According to PBEsol+D3(BJ), ZnGaAlS4 [I-4] (+2.4% biaxial strain in the (001) plane) has an electron effective mass of 0.24 m_e.

According to PBEsol, Hf2ZrTaW4Si4 [Amm2] has a compression modulus of 218 GPa.

According to OFR2, ZrIrCo4 [F-43m] has a net magnetization of 1.03 μB/atom.

According to r2SCAN, BaSr2CaSn2Ti2O12 [R3m] has an electron effective mass of 1.40 m_e.

According to r2SCAN, SrHgGeSe4 [Ama2] (2 GPa) has an electron effective mass of 0.45 m_e.

According to PBEsol, cubic barium titanium oxide [Pm-3m] has an atomic volume of 12.5 Å³/atom. Experiment gives it a volume of 12.87 Å³/atom (diffraction).

At the HSE06 level, Al5NPAs3 [R3m] (3 GPa) shows a calculated band gap of 0.66 eV.

According to HSEsol, Pb3NiO4 [R-3c] has a calculated band gap of 2.17 eV.